{"formula": "PbMgGe2O6", "sg": "P-3", "xc": "r2SCAN+rVV10", "shear modulus [GPa]": 44.9, "Young's modulus [GPa]": 109}
{"formula": "TmOBr", "sg": "P4/nmm", "xc": "r2SCAN", "remark": "4f moments left out", "net magnetic moment [μB/atom]": 0.00}
{"formula": "Hf9Os7Hg2Bi2", "sg": "P4mm", "xc": "r2SCAN+rVV10", "formation energy [eV/atom]": -0.55}
{"formula": "BaPb2F6", "sg": "P-3m1", "xc": "PBE0", "theoretical least direct gap [eV]": 6.88, "theoretical band gap with spin-orbit coupling [eV]": 6.38, "density [g/cm³]": 6.71, "energy above competing phases [meV/atom]": 4}
{"formula": "LiV2O5", "sg": "Pm", "xc": "r2SCAN", "theoretical band gap [eV]": 0.43}
{"formula": "Rb2CuTaS4", "sg": "Fddd", "xc": "r2SCAN", "net magnetic moment [μB/atom]": 0.00}
{"formula": "Pa2CuSn6", "sg": "Fm-3m", "xc": "r2SCAN", "volume [Å³/atom]": 24.4}
{"formula": "inverse spinel cadmium stannate", "sg": "Imma", "xc": "r2SCAN", "volume [Å³/atom]": 14.0, "experiment": "Cd2SnO4 (Pbam): volume = 12.51 Å³/atom (diffraction)"}
{"formula": "Cr2O3", "sg": "Pbcn", "xc": "r2SCAN+U", "volume [Å³/atom]": 9.4, "experiment": "Cr2O3 (R-3c): volume = 9.65 Å³/atom (diffraction)"}
{"formula": "La2Be2TiO7", "sg": "P21", "xc": "DD-r2SCANH with spin-orbit coupling", "theoretical band gap [eV]": 6.49}
{"formula": "Tl3CrBrCl4", "sg": "C2", "xc": "r2SCAN+U+rVV10", "formation energy [eV/atom]": -1.15}
{"formula": "CoF3 (cobalt trifluoride)", "sg": "R-3c", "xc": "r2SCAN", "volume [Å³/atom]": 12.0, "experiment": "volume = 12.09 Å³/atom (diffraction)"}